| crystal | symmetry | system | functional | remark | result | lab value |
|---|---|---|---|---|---|---|
| Mn₂S₄V | C2/m | (001) facet, 15.6-Å-thick slab | HSE06 | doubtful: it includes the strain energy of another functional's geometry | specific surface energy 1.1 J m-2 | - |
| MoSSe₃W | P2/m | substitutional Bi on the Se site (Bi_Se) (site 3 of 3), 1 of 12 replaced | rVV10 | doubtful: the moment doesn't fit the electron count, so bands are partly filled on this k-mesh | net spin magnetization integrated over the cell 0.749 μ_B; maximum local spin moment 0.103 μ_B | - |
| Al₃FeSi₂Zr₃ | P-62m | (10-10) facet, 17.1-Å-thick slab | HSE06 | - | electronic density of states near the Fermi level (within about 0.2 eV) 0.334 states/eV per atom | - |
| Sc₅SiTe₅ | C2/m | - | MACE-MPA-0 (machine-learned potential) | - | enthalpy of formation -1.1 eV atom⁻¹ | - |
| AsCaIn | P4/nmm | (100) facet, 12.5-Å-thick slab | HSE12 | - | calculated energy gap 0.0 eV | - |
| In₃Ti₂ | P4/m | (110) facet, 9.5-Å-thick slab | mBEEF | - | work function φ 4.3 eV | - |
| zircon-type HfO₄Si | - | substitutional Sn on the Hf site (Sn_Hf), 1 of 6 replaced | HSE06 | doubtful: it includes the strain energy of another functional's geometry | substitutional energy 7.2 eV | - |
| SeTh | - | (110) thin film, thickness ~10 Å, Y replacing the outermost Th atoms | v2-sregTM | - | work function φ 2.3 eV | - |
| AsCo₂PSr | I4mm | - | PBEsol | - | lattice parameter a 3.777 Å; unit-cell parameter c 11.65 Å; crystal density 6.223 g/cm3; mean nearest-neighbour (NN) spacing 2.400 Å; minimum interatomic distance 2.177 Å | - |
| Mn₂PtTi | P4/mmm | substitutional Zr on the Ti site (Zr_Ti), 1 of 8 replaced | PBEsol | - | substitutional energy 0.2 eV | - |
| Au₂In₂Pd₃Sn | R3m | (11-20) facet, 11.1-Å-thick slab | optB88-vdW | doubtful: it includes the strain energy of another functional's geometry | specific surface energy 0.8 J m-2 | - |
| InGa4AlSb6 | Cm | (010) surface, 6.5 Å film | r2SCAN | - | specific surface energy 0.5 J m-2 | - |
| ThC | - | (001) film, about 8 Å thick, with Nb for the outermost Th | HSE12s+SOC | - | electronic density of states near the Fermi level (within about 0.2 eV) 0.409 states/eV per atom | - |
| chalcopyrite BCuS₂ | - | substitutional Co on the B site (Co_B), 1 of 10 replaced | HLE17 | doubtful | calculated max. energy gap near E_F 1.523 eV | undoped BCuS2 (I-42d): band gap = 3.61 eV (powder, UV-Vis diffuse reflectance) |
| scheelite-type O₄ScV | - | (101) facet, 8.8-Å-thick slab | HISS | - | VBM depth below vacuum 8.1 eV | - |
| IrMnTi₄ | P4/mmm | substitutional Co on the Ir site (Co_Ir), 1 of 4 replaced | PBEsol | - | electronic density of states near the Fermi level (within about 0.4 eV) 1.253 states/eV per atom; net spin magnetization integrated over the cell 0.001 μ_B; maximum local spin moment 0.000 μ_B | - |